{"formula": "Cs2HgF5", "sg": "P4/mmm", "xc": "PBEsol", "single-crystal elastic constant C33 [GPa]": 44.17, "single-crystal elastic constant C44 [GPa]": 5.64, "isotropic Poisson ratio (VRH)": 0.348, "longitudinal wave velocity of the polycrystalline aggregate [km/s]": 2.182, "vt (polycrystal) [km/s]": 1.053, "θD from the mean sound velocity [K]": 123.7}
{"formula": "Ti2Ni2Cu2InAl", "sg": "P-4m2", "xc": "PET-OMat-S (machine-learned potential)", "V/N [Å3/atom]": 13.9}
{"formula": "Cd4Mg2STe5", "sg": "P3m1", "xc": "r²SCAN+D3(BJ)", "remark": "doubtful: it includes the strain energy of another functional's geometry", "formation energy per atom [eV atom⁻¹]": -0.74}
{"formula": "Zr₃CN₂", "sg": "Cm", "xc": "r2SCAN", "formation energy per atom [eV atom⁻¹]": -1.15}
{"formula": "TiPd₅", "sg": "Cmmm", "xc": "PBEsol", "formation energy per atom [eV atom⁻¹]": -0.50}
{"formula": "TaRh", "sg": "P2₁/m", "xc": "PBEsol+DMFT", "largest lasting magnetic moment of any d shell in the paramagnetic regime [μB]": 0.048, "largest instantaneous d-shell magnetic moment [μB]": 1.257, "m*/m_band": 1.037}
{"formula": "La₂MgZnN", "sg": "P4/mmm", "xc": "HSE06", "remark": "without LO-TO splitting", "highest-frequency Γ mode without LO–TO splitting [cm^-1]": 513}
{"formula": "CdMg₂O₃", "sg": "P3m1", "xc": "r²SCAN+D3(BJ)", "average high-frequency dielectric constant": 3.557, "long-wavelength index of refraction (isotropic average)": 1.886}
{"formula": "MnFe2Si", "sg": "Fm-3m", "case": "+1.5% uniaxial strain along [001]", "xc": "PET-OMat-S (machine-learned potential)", "energy difference ΔE with respect to the unstrained lattice [meV atom⁻¹]": 1.635, "σ_uniaxial (tensile > 0) [GPa]": 3.170}
{"formula": "ScSbNi₂O₆", "sg": "R3", "case": "-1.5% biaxial strain parallel to (112̄0), zero out-of-plane strain", "xc": "PBEsol", "remark": "not the ground state", "largest local spin magnetic moment μ_spin [μB]": 1.562, "energy difference ΔE with respect to the unstrained lattice [meV atom⁻¹]": 6.540, "average in-plane stress (tensile positive) [GPa]": -6.732, "experimental value": "unstrained ScSbNi2O6 (R3): ordered moment 1.72 μB (for Ni, 4 K, neutron powder diffraction)"}
{"formula": "MgTiF6", "sg": "C2/m", "xc": "r2SCAN", "remark": "without LO-TO splitting", "highest-frequency Γ mode without LO–TO splitting [cm^-1]": 672}
{"formula": "Rh₂ZnIn", "sg": "P4/mmm", "case": "-1% biaxial strain parallel to (110)", "xc": "HSE06", "frequency of the lowest Γ-point optical mode (negative values denote imaginary frequencies) [cm^-1]": 133.4}
{"formula": "Y₂PSb", "sg": "P4/mmm", "xc": "LDA+U", "V/N [Å3/atom]": 24.8}
{"formula": "Cd3ZnS2Te2", "sg": "P3m1", "xc": "PBEsol", "remark": "doubtful: the gap is so narrow that the bands may be crossed or inverted", "theoretical energy gap [eV]": 0.06}
{"formula": "Na₂Li₂SnO₄", "sg": "C2/m", "case": "[100] axis strained uniaxially by +3%", "xc": "r²SCAN+D3(BJ)", "average high-frequency dielectric constant": 2.938, "long-wavelength index of refraction (isotropic average)": 1.714}
{"formula": "Nb₂V₃Al", "sg": "R3̄m", "case": "+2.4% biaxial strain parallel to (112̄0)", "xc": "PBEsol", "V/N [Å3/atom]": 15.2}